1. monoclinic HgHf2I2Br2 (C2/m), on the lattice of Ti2HgI2Br2: PET-OMAD-S (machine-learned potential) lowest Γ-point phonon frequency excluding acoustic modes (imaginary reported as negative) 18.90 cm-1
2. hexagonal Cu2V (P6/mmm): PBEsol intrinsic resistivity at 300 K 23.7 μΩ cm
3. rhombohedral ordered In0.4Ga0.6P0.8Sb0.2 (R3m): r²SCAN ΔH_f -0.35 eV/atom
4. Cu4MnSe4 (I-42m), at 16 GPa: r²SCAN a-axis length 5.237 Å, cell parameter along the c axis 10.84 Å, volumetric mass density 6.982 g/cc, ⟨d_NN⟩ 2.304 Å, min. Mn–1NN distance 2.409 Å, distance from manganese to the furthest atom in its first coordination sphere 2.618 Å
5. alpha-quartz germanium oxide: HSE06 ΔH_f -1.68 eV/atom; vs experiment: formation enthalpy = -554.6 kJ/mol (powder, 298 K, fluorine combustion calorimetry)
6. monoclinic InNaK2I4 (P2/m): mBEEF volume 42.8 Å3/atom
7. MgLa2Zn (P4/mmm): PBEsol ΔH_f -0.19 eV/atom
8. tetragonal ordered In0.8Al0.2Sb (I-4m2): PBEsol isotropic shear modulus μ (Hill approximation) 22.01 GPa, VRH Young's modulus 56.70 GPa, elastic stiffness coefficient c11 78.30 GPa, elastic stiffness coefficient c12 21.28 GPa, elastic stiffness coefficient c13 34.58 GPa, elastic stiffness coefficient c33 63.56 GPa
9. monoclinic Ga2Cu3 (C2/m): r²SCAN K_0 127 GPa
10. monoclinic Al2CuSe3I (Cm), at 8 GPa: r²SCAN+D3(BJ) calculated lowest direct bandgap 1.667 eV
11. rhombohedral ordered In0.5Al0.5P (R3m), +3% biaxial strain in the (11-20) plane, other dimensions held: LDA strain energy 22.45 meV atom⁻¹, mean in-plane stress σ_∥ (positive = tensile) 5.030 GPa
12. La4RuIrAg2 (Pm): PBEsol ΔH_f -0.38 eV/atom
13. monoclinic Mg3Te2S (Cc): HSE06+BSE n at 589 nm including e–h interaction 2.603
14. hexagonal dinickel boride (Ni2B) (P63/mmc): r²SCAN calculated band gap 0.00 eV; vs experiment: Ni2B (I4/mcm): band gap = 0 eV (metallic, no gap)
15. orthorhombic AlGa2BP4 (Amm2), -4.5% uniaxial strain along [010]: r²SCAN (remark: doubtful) total (electronic + ionic) dielectric constant 10.9
16. monoclinic NiSrSi2 (C2/m): MS-PBEl volume 19.2 Å3/atom
17. tetragonal Zn2TiSi (P4/mmm), +2% biaxial strain in the (001) plane: HSEsol lowest Γ-point phonon frequency excluding acoustic modes (imaginary reported as negative) 157.8 cm-1
18. trigonal SnAgKCl6 (P312): HSE06 lowest Γ-point phonon frequency excluding acoustic modes (imaginary reported as negative) 23.05 cm-1
19. cubic IrKRb2O6 (Fm-3m): GW (G₀W₀@r²SCAN) photon energy at which the absorption coefficient reaches 10 μm⁻¹ 2.861 eV, reflectance R at λ = 589 nm 21.50 %, real part of the complex refractive index at 589 nm 2.729, extinction coefficient k at 589 nm 0.010, real part of the complex refractive index at 193 nm 1.434, extinction coefficient k at 193 nm 0.000
20. cubic ordered AlW0.5Mo0.5 (Fm-3m): PET-MAD-S 1.6 (machine-learned potential) lowest Γ-point phonon frequency excluding acoustic modes (imaginary reported as negative) -82.01 cm-1
21. cubic InOs2Ta (Fm-3m): r²SCAN volume 16.2 Å3/atom
22. monoclinic ordered SnS0.4Te0.6 (Cm), +1% biaxial strain in the (001) plane: PBEsol strain energy 1.028 meV atom⁻¹, mean in-plane stress σ_∥ (positive = tensile) 0.575 GPa
23. tetragonal Mo2SrO4 (I41/amd): rSCAN calculated band gap 1.07 eV
24. cubic SnCaF6 (Fm-3m): PBEsol ΔH_f -3.08 eV/atom
25. hexagonal Cu5Ta (P-62m): PBEsol (remark: without LO-TO splitting) maximum zone-center phonon frequency (no LO-TO splitting) 236 cm-1
26. rhombohedral Be2FrBO3F2 (R32), +2% biaxial strain in the (0001) plane: DD-r²SCANH calculated lowest direct bandgap 10.06 eV
27. BrCl (Cmcm), +0.5% biaxial strain in the (100) plane: PBEsol+D4 (remark: doubtful: it relaxed to a cell whose proportions differ from the given one's by over 8%) strain energy 0.142 meV atom⁻¹, mean in-plane stress σ_∥ (positive = tensile) 0.165 GPa
28. monoclinic InKRb2Br4 (P2/m), -1% uniaxial strain along [001]: PBEsol lowest Γ-point phonon frequency excluding acoustic modes (imaginary reported as negative) 28.50 cm-1, mean electronic dielectric constant ε_∞ 3.201, isotropically averaged refractive index n(λ → ∞) 1.789
29. bcc SF6 (Im-3m): HISS calculated band gap 10.76 eV
30. K2Li2MgZnTe4 (Cm): r²SCAN electron band mass 0.22 m₀
31. SnCl4 (P-43m): r²SCAN+D3(BJ) (remark: without LO-TO splitting) maximum zone-center phonon frequency (no LO-TO splitting) 380 cm-1
32. orthorhombic PbHfGe2O8 (Pmmm): PET-MAD-S 1.6 (machine-learned potential) volume 11.3 Å3/atom